Computed values

Crystal & Space group & Case & Method & Remark & Result & observed \\
\hline
trigonal GeSn4C & P3m1 & - & PET-OMAD-S (machine-learned potential) & - & elastic stiffness c44 16.94 GPa; Poisson's ratio (Voigt–Reuss–Hill average) 0.357; Vickers hardness HV from an empirical formula 2.591 GPa; longitudinal wave velocity of the polycrystalline aggregate 3.579 km/s; vt (polycrystal) 1.687 km/s; Debye characteristic temperature from elastic data 191.6 K & - \\
orthorhombic ZrSi3C2Ge2 & Cmm2 & 5 GPa & r2SCAN+rVV10 & - & N(E) within ~0.2 eV of EF 0.208 states/eV per atom & - \\
B1 yttrium monoselenide & - & +1.2% isotropic strain within the (001) plane & r²SCAN & - & lowest zone-centre optic mode frequency (negative when imaginary) 191.5 cm^-1 & - \\
tetragonal GaSc3N4 & I4/mmm & - & PBE & - & average volume per atom 11.2 Å³ per atom & - \\
orthorhombic SiGe3O8 & Immm & - & LDA & - & calculated minimum direct band gap 2.432 eV & - \\
tetragonal SiGe & I-4m2 & - & PBE & - & average volume per atom 17.3 Å³ per atom & - \\
monoclinic MnPO3 & C2/m & - & rev-vdW-DF2 & - & mean distance between the O site and its first-shell neighbors 1.565 angstrom & - \\
rhombohedral MgZnGe2O6 & R3 & fixed MgZnSn2O6 cell & GW (G₀W₀@PBE) & - & calculated minimum direct band gap 3.528 eV & - \\
orthorhombic In2PAs & Pmm2 & - & PBEsol & - & average volume per atom 26.8 Å³ per atom & - \\
Mn2GeO4 & P212121 & - & PBE+U & - & average volume per atom 12.7 Å³ per atom & - \\
monoclinic ScCu2InO4 & C2/m & - & PBEsol+U & doubtful & hole conductivity effective mass (directional harmonic mean) 2.916 m_e & - \\
tetragonal Ba4Hf2ZrTiO12 & I4mm & -1% [100] uniaxial strain & PBE & - & electron effective mass 0.74 m_e & - \\
gold (Au) & - & - & revPBE & - & compression modulus 128 GPa & bulk modulus 171.7 GPa (298 K, adiabatic, from single-crystal constants) \\
WMoO6 & - & freestanding sheet & PBEsol & doubtful & E_vac − E_CBM 7.08 eV & - \\
GaN & P63/mmc & - & AM05 & - & vt (polycrystal) 3.795 km/s; Debye characteristic temperature from elastic data 561.6 K & GaN (P63mc): transverse speed of sound 4.444 km/s (single crystal, average of measured single-crystal elastic constants), Debye temperature 600 K (298 K) \\
tetragonal Ti2MoNi & P4/mmm & - & WC & - & N(E) within ~0.2 eV of EF 0.912 states/eV per atom; mean carrier speed at the Fermi energy 2.932 10⁵ m/s & - \\
CuAu-ordered InAlAs2 & - & - & PET-OMat-S (machine-learned potential) & - & compression modulus 57 GPa & - \\
zinc telluride (ZnTe) & - & -1.6% [001] uniaxial strain & PBE0 & - & calculated VBM–CBM gap 2.46 eV & unstrained ZnTe (zincblende, F-43m): band gap 2.3 eV \\
zinc-blende aluminum monophosphide & - & - & GW (G₀W₀@PBE) & - & calculated minimum direct band gap 4.327 eV & smallest direct gap 3.62 eV (experimental value from Madelung's handbook) \\
L12 Cu3Au & Pm-3m & - & PET-OMat-S (machine-learned potential) & without LO-TO splitting & highest Γ-point phonon frequency 208 cm^-1 & - \\
orthorhombic SnWO5 & Pmc2_1 & +1.6% isotropic strain within the (100) plane & PBE & - & average volume per atom 18.7 Å³ per atom & - \\
inverse Heusler Mn2CoAl & - & +2.4% isotropic strain within the (001) plane & PBEsol & doubtful & maximum local spin moment 2.524 Bohr magnetons; energy relative to the unstrained structure 11.19 meV/atom; mean biaxial stress (tension positive) 6.610 GPa & - \\
monoclinic CdZn3Se3Te & Cm & uniaxially strained by -3.6% along [010], zero transverse strain & HSE06@PBE & - & calculated VBM–CBM gap 1.09 eV & - \\
trigonal Al3AsSb2 & P3m1 & -1.5% isotropic strain within the (11-20) plane & PBE0 & - & calculated VBM–CBM gap 1.62 eV & - \\